(010) double perovskite Sr₂YSbO₆ surface, 8.8 Å film by r²SCAN+SOC → electron affinity (EA) 2.99 eV
tetragonal BeHgS₂ [I-42d, #122], silver dopant on a beryllium site, 1 in 8 by DD-r²SCANH → computed electronic gap between occupied and empty levels 0.000 eV
tetragonal Sc₄ZrPd₅ [P4/mmm, #123] by MACE-MPA-0 (machine-learned potential) → bulk modulus B0 104 GPa
Sc4Rh5In [P4/mmm], neutral Rh vacancy (next to 6 Rh and 8 Sc), 40-atom cell by HSE06 hybrid DFT → computed electronic gap between occupied and empty levels 0.000 eV
tetragonal CdZn₂STe₂ [I-4m2, #119] by HISS → computed min. direct gap 2.081 eV
rhombohedral SnS₂ [R-3m, #166], isolated sheet, 3 layers by rVV10 → CBM effective mass 0.50 mₑ
tetragonal ordered CdSe₀.₂Te₀.₈ [I-4m2, #119] by r2SCAN meta-GGA → computed largest energy gap near the Fermi level 1.054 eV, computed electronic gap between occupied and empty levels 1.054 eV; vs experiment: CdSe0.2Te0.8 (alloy, F-43m): band gap 1.43 eV (photoluminescence)
(110) tetragonal CaNbRh₂ surface [P4/mmm, #123], 8.9 Å film by r²SCAN+D3(BJ) → electronic DOS in a window of about ±0.2 eV centered on the Fermi energy 0.729 states/eV per atom
orthorhombic Au₆Cu₅ [Immm, #71] by r²SCAN+SOC → electronic DOS in a window of about ±0.4 eV centered on the Fermi energy 0.289 states/eV per atom
cubic Sr₃MgN [Pm-3m, #221], oxygen dopant on a nitrogen site, 1 in 8 by r2SCAN meta-GGA → electronic DOS in a window of about ±0.4 eV centered on the Fermi energy 0.738 states/eV per atom
(100) orthorhombic ordered GaP₀.₂Sb₀.₈ surface [Imm2, #44], 8.5 Å film by sX-LDA → computed energy gap 1.08 eV
rhombohedral Sr₂CuO₂Br [R-3m, #166] by DFT (PBEsol) → computed min. direct gap 2.505 eV